First-principles data

| formula | space group | case | functional | remark | net spin moment [μ_B/atom] | measured |
|---|---|---|---|---|---|---|
| VPt₂S₂Se₄ | P3̄m1, No. 164 | ↑↓↑↓ spin stacking of (0001) planes | r²SCAN+D3(BJ) | - | 0.00 | - |
| Sr2NiTeO6 | Immm | spins up-up-down | BEEF-vdW | - | 0.07 | - |
| LaCrH₆ | R3̄m, No. 166 | - | optB86b-vdW | not the ground state | 0.38 | - |
| Fe2VCSn | P4/mmm | - | r²SCAN+SOC | not the ground state | 0.94 | - |
| Sc₆IrCo₅ | Cmmm, No. 65 | uniaxial strain ε = +3% along [001] | HSE12s | - | 0.16 | - |
| VCu₃ | P6₃/mmc, No. 194 | - | DFT-LDA | - | 0.00 | - |
| PtNi | Pmmn, No. 59 | - | PBEsol+SOC | - | 0.48 | Ni0.5Pt0.5 (alloy, Fm-3m): saturation moment per atom 0.22 μB (average moment per atom) |
| SiMnSe₄ | C2/m, No. 12 | - | rVV10 | - | 0.47 | - |
| CrSnS₂ | R3̄m, No. 166 | up-up-down spin configuration | optPBE-vdW | - | 0.24 | - |
| Np2Ni2In | P4/mbm | +1.2% uniaxial strain along [110] | HSE06 hybrid DFT | not the ground state | 1.58 | - |
| L10-ordered FeAu | - | - | WC | - | 1.47 | - |
| CrTi₅ZrN₇ | R3m, No. 160 | - | HSE06 hybrid DFT | - | 0.15 | - |
| Co₉ZnGa₂ | P4/mmm, No. 123 | external pressure of 8 GPa | DFT (PBEsol) | - | 1.02 | - |
| AuNiO₂ | C2/c, No. 15 | - | MS-PBEl | - | 0.33 | - |
| Co₅PtCu | I4mm, No. 107 | - | r2SCAN meta-GGA | - | 1.36 | - |
| MnPtGe | P6₃/mmc, No. 194 | - | DFT-LDA | - | 1.03 | MnPtGe (P-62c): saturation moment per atom 1.1 μB (powder, 1.8 K, SQUID magnetometry) |
| RbKMoCl₄Br₂ | C2, No. 5 | uniaxial strain ε = -2.4% along [001] | HSE06 hybrid DFT | - | 0.22 | - |
| C₁₄H₁₆Cu₂N₈S₄ | P1̄, No. 2 | external pressure of 2 GPa | HLE16 | - | 0.05 | - |
| CsVCl3 | P63/mmc | +1.5% biaxial strain in the (0001) plane | M06-SX | doubtful: the run may have ended in a false, metastable or unconverged electronic or spin state | 0.50 | - |
| MoSn₂S₄Se₂ | C2/m, No. 12 | (001) biaxial strain, ε = +2% | OFR2 | - | 0.21 | - |
| PtFe₆Ni₇ | P4/mmm, No. 123 | external pressure of 4.5 GPa | DFT (PBEsol) | - | 1.41 | - |
| half-Heusler ErNiBi | - | - | r2SCAN meta-GGA | - | 0.99 | - |
| UPdAs₂ | P4/nmm, No. 129 | - | optB86b-vdW+U | - | 0.30 | - |
| Sc₅Co₄In | P4/mmm, No. 123 | - | BLYP+SOC | doubtful | 0.13 | - |
| SnCu3O4 | Pc | - | HSE06 hybrid DFT | - | 0.13 | - |
| LaMnAl6 | P4/mmm | spins alternating (001) planes | r²SCAN+rVV10 | - | 0.00 | - |
| ordered VSe₀.₂₅Te₁.₇₅ | P3m1, No. 156 | - | DFT-LDA | - | 0.26 | - |
| Pd₉Ni₂Au | P4/mmm, No. 123 | external pressure of 3 GPa | DFT-LDA | - | 0.25 | - |
| FeB | Pnma, No. 62 | ferromagnetic configuration | BLYP | - | 0.56 | FeB (beta-FeB type, Pnma): saturation moment per atom 0.55 μB (4 K, magnetometry) |
| CaV₄O₁₀ | Pmm2, No. 25 | ferromagnetic configuration | r2SCAN meta-GGA | - | 0.13 | - |
| Cr₂Co₃ | I4/mmm, No. 139 | - | DFT (PBEsol) | doubtful | 0.09 | - |
| Fe2GaC | P-6m2 | -1% biaxial strain in the (10-10) plane | HSE06 hybrid DFT | - | 0.00 | - |